At the vdW-DF-C09 level, ZrAuZn4 (P6/mmm) shows a mean density of states in a window of roughly ±0.2 eV centred on E_F of 0.391 states/eV per atom. According to DD-RSH-CAM, Cs2RbGaF6 (Fm-3m) has a theoretical lowest direct bandgap of 12.65 eV. At the SevenNet-0 (machine-learned potential) level, Pd3Cu5 (Cmmm) (under uniaxial strain of +2.4% in the [001] direction, other dimensions fixed) (remark: without LO-TO splitting) shows a top zone-centre optical mode of 207 cm^-1. At the PET-OMat-S (machine-learned potential) level, Sr4PtPd (C2/m) (remark: without LO-TO splitting) shows a top zone-centre optical mode of 127 cm^-1. At the Stillinger-Weber (force field) level, Cd4HgS4Se (R3m) shows a V/N of 25.5 Å^3/atom. According to PBEsol+DMFT, CaCoRuGe2 (I-4m2) has a largest screened d-shell local moment in the paramagnetic phase of 0.164 μB, a largest equal-time local magnetic moment of any d shell of 1.429 μB and a mass enhancement m*/m of 1.238. According to GLLB-SC, chalcopyrite CuGaS2 (I-42d) (-3% strain applied along the [110] axis) has a theoretical electronic band gap of 2.24 eV. In experiments on unstrained CuGaS2 (chalcopyrite, I-42d), the band gap is 2.4 eV (300 K). According to r2SCAN meta-GGA, Sc2InGaN4 (R3m) has a static relative permittivity of 45.6. According to r2SCAN meta-GGA, Mg2LaHg2 (Fmmm) has a mean density of states in a window of roughly ±0.4 eV centred on E_F of 0.668 states/eV per atom and an ω_max(Γ) of the simulation cell of 261.0 cm^-1. According to GGA-PBEsol, Mg3CdO4 (Pmmm) (-0.75% strain applied along the [100] axis) has an E_strain of 0.453 meV/atom and a uniaxial stress (+ tensile, − compressive) of -1.869 GPa. According to TM, PbNb2O6 (C2/m) (under biaxial strain of +3% in the (001) plane) has a theoretical electronic band gap of 2.67 eV. At the GGA-PBEsol level, Hg2Zn3S2Te3 (R3m) (+1% biaxial strain in the (10-10) plane, other dimensions held) shows a lowest Γ-point phonon frequency excluding acoustic modes (imaginary reported as negative) of 20.14 cm^-1. According to r2SCAN meta-GGA, MgLu2SiO6 (I4/m) has a hole eff. mass (directional harmonic avg.) of 2.139 m_0. At the LC-ωPBE level, CsNO3 (R3m) shows a theoretical electronic band gap of 11.02 eV. At the GGA-PBEsol level, Mg5OTe4 (I-4m2) shows a conduction-band effective mass of 0.17 m_0. At the r2SCAN meta-GGA level, NaAlS2 (C2/c) shows a formation energy per atom of -1.41 eV per atom. According to GGA-PBEsol, Ca4Ta2O9 (P63/m) has a V/N of 13.7 Å^3/atom. At the GGA-PBEsol level, VO (R-3m) shows a V/N of 8.6 Å^3/atom. Experiment gives VO (Fm-3m) a volume of 8.74 Å³/atom (diffraction). According to PBEsol+SOC, PtCu3 (Pm-3m) (remark: without LO-TO splitting) has a top zone-centre optical mode of 241 cm^-1. At the DFT-LDA level, CuAu-ordered CuInS2 ((001) biaxial strain, ε_∥ = +1%, ε_⊥ = 0) shows an E_strain of 2.195 meV/atom and a direction-averaged in-plane stress σ_ip (positive for tension) of 1.665 GPa. At the GGA-PBEsol level, CaIn2PbBr6 (R3) (+3% uniaxial strain along [0001]) shows a static relative permittivity of 14.2. At the PET-MAD-S 1.6 (machine-learned potential) level, Hg2BeSSe2 (P3m1) shows a formation energy per atom of -0.39 eV per atom. According to TPSS, In4TeN3 (Pm-3m) has a mean density of states in a window of roughly ±0.4 eV centred on E_F of 0.137 states/eV per atom. According to HSE06 hybrid DFT, GaAs (P42/mnm) (+2.4% biaxial strain in the (001) plane) has a theoretical electronic band gap of 1.00 eV. As measured, unstrained GaAs (phase not stated) has a band gap of 1.4 eV (cesiated surface).